{"formula": "C₁₄H₁₂CdN₄OS₂", "sg": "C2/c, monoclinic", "xc": "r²SCAN+rVV10", "electron density of states mass [m_e]": 2.3, "effective density of conduction states at 300 K [per cm³]": 8.6e+19, "distance to the next conduction band [eV]": 0.00, "hole mass [m_e]": 2.2, "hole density of states mass [m_e]": 3.2, "effective density of valence states at 300 K [per cm³]": 1.4e+20}
{"formula": "HfIn₂Li₂Pd₂Sc", "sg": "P4̄m2, tetragonal", "xc": "r²SCAN", "plasma frequency [eV]": 2.69, "rms Fermi velocity [×10⁵ m/s]": 3.24, "resistivity times mean free path [×10⁻¹⁶ Ω m²]": 23.6, "lowest plasma frequency [eV]": 2.43, "highest plasma frequency [eV]": 2.81, "resistivity times mean free path along best axis [×10⁻¹⁶ Ω m²]": 22.0}
{"formula": "AuPd₈Te₂", "sg": "C2/m, monoclinic", "xc": "r²SCAN", "absorption of a small sphere in water (400 to 700 nm) [μm²/μm³]": 17, "absorption of a small sphere in water (700 to 1350 nm) [μm²/μm³]": 4.4}
{"formula": "GaO₁₂P₂STa", "sg": "Cc, monoclinic", "xc": "r²SCAN shifted to the HSE06 gap", "refractive index at 589 nm (at 4° from c)": 1.69, "refractive index at 589 nm (along b)": 1.70, "refractive index at 589 nm (nearly perpendicular to the bc plane)": 1.72}
{"formula": "CuLa₃Se₇Si", "sg": "P6₃, hexagonal", "xc": "HSE06", "calculated band gap [eV]": 2.27}
{"formula": "Ho₂InPd₂", "sg": "P4/mbm, tetragonal", "xc": "r²SCAN", "elastic constant (C11) [GPa]": 138, "elastic constant (C12) [GPa]": 77.2, "elastic constant (C13) [GPa]": 76.8, "elastic constant (C33) [GPa]": 128, "elastic constant (C44) [GPa]": 46.0, "elastic constant (C66) [GPa]": 42.1}
{"formula": "LiNi2P3O10", "sg": "P21/m", "xc": "r²SCAN+U shifted to the HSE06 gap", "onset of direct absorption at 1 per μm [eV]": 5.77, "calculated onset above band gap [eV]": 0.12, "onset of direct absorption at 10 per μm [eV]": 6.84, "direct absorption at 589 nm [per μm]": 0.00, "efficiency of an ideal solar cell 0.5 μm thick by direct absorption [%]": 0.0}
{"formula": "NiPt", "sg": "Pmmm, orthorhombic", "xc": "r²SCAN", "formation energy [eV per atom]": -0.07, "measured": "NiPt (P4/mmm): formation enthalpy -19 kJ/mol (298 K, calorimetry)"}
{"formula": "In₂S₃", "sg": "C2/m, monoclinic", "xc": "r²SCAN", "electron mass (at 20° from c) [m_e]": 0.12, "electron mass (at 20° from the normal to the bc plane) [m_e]": 0.15, "electron mass (along b) [m_e]": 0.16}
{"formula": "Cu7Au4Ge", "sg": "P-1", "xc": "r²SCAN", "states at Fermi level with spin-orbit coupling [per eV per atom]": 0.31}
{"formula": "GaLa₂Si", "sg": "Amm2, orthorhombic", "xc": "r²SCAN", "mean Bader basin volume (La) [Å³]": 26.3, "mean Bader basin volume (Ga) [Å³]": 26.6, "mean Bader basin volume (Si) [Å³]": 29.2}
{"formula": "AsCaFRh", "sg": "P4/nmm, tetragonal", "xc": "r²SCAN", "colour CIELAB (L*)": 66, "colour CIELAB (a*)": -7, "colour CIELAB (b*)": -2, "colour CIELAB (C*)": 8}
{"formula": "BiSb₂Te₄", "sg": "R3̄m, rhombohedral", "xc": "r²SCAN+rVV10", "states at Fermi level with spin-orbit coupling [per eV per atom]": 0.46}
{"formula": "C₃₂H₃₂N₆O₂", "sg": "P1̄, triclinic", "xc": "r²SCAN", "r2SCAN gap without the coupling [eV]": 2.69}
{"formula": "C₃NaO₃", "sg": "Fddd, orthorhombic", "xc": "r²SCAN", "elastic constant (C44) [GPa]": 1.7, "elastic constant (C55) [GPa]": 15.1, "elastic constant (C66) [GPa]": 7.1}
{"formula": "Ba₂CdO₆Ru", "sg": "C2/m, monoclinic", "xc": "r²SCAN", "mean Bader basin volume (Ba) [Å³]": 22.4, "mean Bader basin volume (Cd) [Å³]": 12.9, "mean Bader basin volume (Ru) [Å³]": 9.1, "mean Bader basin volume (O) [Å³]": 12.8}
{"formula": "AuCuZn₅", "sg": "Imma, orthorhombic", "xc": "r²SCAN", "width of hyperbolic range [eV]": 0.00, "mean interband ε2 from 800 to 2500 nm": 38}
{"formula": "Mn₂O₆SbV", "sg": "P2₁/c, monoclinic", "xc": "r²SCAN+U", "electron density of states mass [m_e]": 9.3, "effective density of conduction states at 300 K [per cm³]": 7.1e+20, "distance to the next conduction band of its spin [eV]": 0.00, "hole mass [m_e]": 14, "hole density of states mass [m_e]": 15, "effective density of valence states at 300 K [per cm³]": 1.4e+21}
{"formula": "As₂CaO₆", "sg": "P6₃/mcm, hexagonal", "xc": "r²SCAN", "mean Bader basin volume (Ca) [Å³]": 12.5, "mean Bader basin volume (As) [Å³]": 5.8, "mean Bader basin volume (O) [Å³]": 13.3}
{"formula": "Ca5Mg3", "sg": "Cmmm", "xc": "r²SCAN", "interband ε2 (0.5 eV)": 99, "interband ε2 (0.75 eV)": 43, "interband ε2 (1 eV)": 22, "interband ε2 (1.25 eV)": 14, "interband ε2 (1.5 eV)": 8.7, "interband ε2 (2 eV)": 3.6}
{"formula": "AuBa₆P₂", "sg": "C2/m, monoclinic", "xc": "r²SCAN+rVV10", "electrons per atom (filled shells, Ba 5p)": 6.0, "band centre from the Fermi level (filled shells, Ba 5p) [eV]": -14.36, "electrons per atom (filled shells, Au 5d)": 9.8, "band centre from the Fermi level (filled shells, Au 5d) [eV]": -4.92, "electrons per atom (filled shells, P 3p)": 5.0, "band centre from the Fermi level (filled shells, P 3p) [eV]": -1.95}
{"formula": "F₇GeY", "sg": "P2₁, monoclinic", "xc": "HSE06", "calculated band gap [eV]": 8.60}
{"formula": "As₂BaGaLi", "sg": "C2/m, monoclinic", "xc": "r²SCAN shifted to the HSE06 gap", "refractive index at 589 nm (along b)": 3.52, "refractive index at 589 nm (nearly perpendicular to the bc plane)": 3.55, "refractive index at 589 nm (at 7° from c)": 3.80}
{"formula": "O₆PbRe₂", "sg": "R3̄m, rhombohedral", "xc": "r²SCAN", "log moment slope with log volume": -1.61, "hydrostatic bulk modulus [GPa]": 121}